First-principles data

| Crystal | Symmetry | System | Theory | Remark | Result | expt. |
|---|---|---|---|---|---|---|
| stannite-type Cu2GeTe4Zn | - | -0.5% isotropic strain within the (110) plane | DFT (r2SCAN) | - | unit-cell edge length a 6.022 Å; cell length c 11.93 Å; mass density 5.956 g/cc; ⟨d_NN⟩ 2.573 Å; minimum first-shell coordination distance d_min of Te 2.547 Å; maximum first-shell Te–neighbour separation r_max 2.666 Å | unstrained Cu2GeTe4Zn (stannite, I-42m): density 6.067 g/cm³ (300 K, X-ray); unstrained Cu2GeTe4Zn (I-42m): a = 5.999, c = 11.918 Å (powder X-ray diffraction) |
| tetragonal Li2MoS4 | I-42m, No. 121 | - | r2SCAN+rVV10 | - | formation energy per atom -0.98 eV per atom | - |
| TlInCdGeTe4 | I222 | on the lattice of TlInCdGeSe4 | DFT (PBEsol) | - | Debye temperature from elastic constants 190.7 K | - |
| SiGe | P4122 | - | B1WC | - | V/N 21.0 Å^3/atom | - |
| TaPd2Au | I4/mmm | on the lattice of TaPd2Cu | WC | - | DOS near E_F (about ±0.2 eV) 0.535 states/eV per atom; average Fermi velocity 3.905 10⁵ m/s | - |
| IrMoO5 | Pmma | - | rVV10 | doubtful: it includes the strain energy of another functional's geometry | formation energy per atom -1.48 eV per atom | - |
| orthorhombic As2BIn2Sb | Imm2, No. 44 | uniaxially strained by -1% along [100] | hybrid DFT (HSE06) | - | DOS near E_F (about ±0.2 eV) 0.050 states/eV per atom | - |
| Pb4ZnS5 | R-3m | on the lattice of Pb4CdS5 | DFT (r2SCAN) | - | electron band mass 0.28 m_0 | - |
| Nb5Fe | C2/m | - | SevenNet-l3i5 (machine-learned potential) | - | bulk elastic modulus 178 GPa | - |
| tetragonal BGaSb2 | P-4m2, No. 115 | - | optB88-vdW | - | c44 48.44 GPa; Poisson's ratio (Voigt–Reuss–Hill average) 0.221; empirically estimated Vickers hardness 6.140 GPa; v_L (polycrystal) 4.534 km s⁻¹; polycrystalline shear wave velocity 2.713 km s⁻¹; Debye temperature from elastic constants 308.3 K | - |
| orthorhombic Au3SnSr4 | Pmm2, No. 25 | - | hybrid DFT (HSE06) | doubtful: it includes the strain energy of another functional's geometry | formation energy per atom -0.66 eV per atom | - |
| hexagonal Laves phase Co3GeMn2 | - | -1% isotropic strain within the (11-20) plane | DFT (PBEsol) | - | DOS near E_F (about ±0.4 eV) 1.179 states/eV per atom; near-E_F spin polarization -31.50 %; largest on-site spin moment 3.295 μB; E_strain 1.508 meV per atom; mean biaxial stress (tension positive) -2.581 GPa | - |
| rhombohedral KN3O6Zn | R3, No. 146 | - | SevenNet-l3i5 (machine-learned potential) | - | c44 10.02 GPa; Poisson's ratio (Voigt–Reuss–Hill average) 0.304; v_L (polycrystal) 3.770 km s⁻¹; polycrystalline shear wave velocity 2.001 km s⁻¹; Debye temperature from elastic constants 282.3 K | - |
| monoclinic CoFe3Mn2 | C2/m, No. 12 | -0.8% isotropic strain within the (001) plane | HSEsol | - | magnetic moment per atom 2.88 Bohr magnetons per atom | - |
| orthorhombic Lu3NbO7 | Pnma, No. 62 | - | DFT (r2SCAN) | - | lowest optical-branch frequency at the BZ center (negative for an imaginary mode) 37.21 cm-1; average electronic part of the relative permittivity 4.517; direction-averaged n(0) 2.125 | - |
| monoclinic ordered BeMg2.5Zn0.5S4 | C2, No. 5 | - | DD-r2SCANH | - | calculated lowest direct bandgap 5.166 eV | - |
| Co2B | I4/mcm | - | AM05 | - | DOS near E_F (about ±0.2 eV) 1.059 states/eV per atom; near-E_F spin polarization -51.23 %; largest on-site spin moment 0.989 μB | ordered moment 0.8 μB (tetragonal CuAl2-type, for Co) |
| tetragonal Ga5PtU | P4/mmm, No. 123 | - | MS0 | doubtful | largest on-site spin moment 0.697 μB | ordered moment 0.25 μB (for U) |
| tetragonal CuO3Sn2 | P4mm, No. 99 | uniaxially strained by -1.5% along [110] | r2SCAN+D3(BJ) | - | strain averaged over the two transverse directions 0.420 % | - |
| rhombohedral GeMo3Nb3Pb | R3, No. 146 | - | hybrid DFT (HSE06) | - | formation energy per atom -0.10 eV per atom | - |
| tetragonal Bi3CsZn4 | P4/mmm, No. 123 | - | DFT (r2SCAN) | - | V/N 29.9 Å^3/atom | - |
| monoclinic Br2Pb3S2 | C2/m, No. 12 | - | MS1 | - | V/N 33.6 Å^3/atom | - |
| cubic Li3O4Ta | I-43m, No. 217 | - | hybrid DFT (HSE06) | - | mass density 5.937 g/cc; ⟨d_NN⟩ 1.966 Å; unit-cell edge length a 8.409 Å; avg. NN distance at the Ta site (3 neighbors) 1.878 Å | - |
| orthorhombic C4H6I2N2Zn | Cmcm, No. 63 | at 4 gigapascals | PBEsol+D3(BJ) | - | calculated band gap E_g 3.30 eV | - |
| tetragonal BiLu2N | P4/nmm, No. 129 | - | DFT (r2SCAN) | - | unit-cell edge length a 4.430 Å; cell length c 8.882 Å; mass density 10.91 g/cc; ⟨d_NN⟩ 2.440 Å; minimum first-shell coordination distance d_min of N 2.160 Å; maximum first-shell N–neighbour separation r_max 2.309 Å | - |
| monoclinic Ca5O4Se | C2/m, No. 12 | - | DFT (PBEsol) | doubtful | hole eff. mass (directional harmonic avg.) 0.542 m_0 | - |
| monoclinic Co4FeSi | C2/m, No. 12 | lattice fixed to that of FeCo4Ga | DFT (PBEsol) | - | ⟨d_NN⟩ 2.378 Å; avg. NN distance at the Si site (14 neighbors) 2.570 Å | - |
| Cr3Ir | Pm-3n | at 10 GPa | DFT (r2SCAN) | - | calculated band gap E_g 0.00 eV | Cr3Ir (Pm-3n) at ambient pressure: band gap 0 eV (a metal, no gap) |
| tetragonal Ac2HfN2S2 | I4/mmm, No. 139 | +3% strain along [001], no Poisson relaxation | SevenNet-l3i5+D3(BJ) (machine-learned potential) | - | applied uniaxial stress (σ > 0 for tension) 6.559 GPa | - |
| rhombohedral ordered Cd0.5Zn0.5Te | R3m, No. 160 | -1% isotropic strain within the (0001) plane | DFT (PBEsol) | - | lowest optical-branch frequency at the BZ center (negative for an imaginary mode) 33.26 cm-1 | - |
| Au5Zn4Al | P4/mmm | - | HSE12+SOC | - | calculated band gap E_g 0.00 eV | - |
| HgBrI | Cmc21 | - | DFT (r2SCAN) | - | 50th-percentile optical transition energy 5.957 eV | - |